Computed values

Crystal & Space group & System & Theory & Calculated band gap [eV] & measured \\
\hline
GaAlAsSb & #25 & at p = 1.5 GPa & DFT-HSE06 & 0.88 & - \\
GaAl$_5$P$_5$As & #8 & at p = 1 GPa & DFT-HSE06 & 2.15 & - \\
Cs2CaZnAs2 & P-4m2 & - & HISS & 1.61 & - \\
PbZn2SeTe2 & Cm & - & DFT-r2SCAN & 1.24 & - \\
CaMgSe2 & P4/mmm & -1% biaxial strain in the (100) plane & DFT-r2SCAN & 1.90 & - \\
CaCu$_3$B & #187 & - & DFT-r2SCAN & 0.00 & - \\
GaAl3N4 & P-43m & - & DFT-HSE06 & 4.66 & GaAl3N4 (alloy, P63mc): band gap 5.2 eV (film, doped, 295 K, photoluminescence) \\
CdHgZn$_3$S$_3$Te$_2$ & #8 & - & DFT-HSE06 & 1.12 & - \\
LaPdCuZn & #160 & under biaxial strain of -3.6% in the (11$\bar{2}$0) plane & DFT-PBEsol & 0.00 & - \\
Ga$_5$B$_3$P$_8$ & #160 & - & r²SCAN0 & 2.29 & - \\
WSi & #198 & - & DFT-HSE06 & 0.00 & - \\
YV$_2$Ga$_2$ & #139 & at p = 5 GPa & PBEsol+DMFT & 0.00 & - \\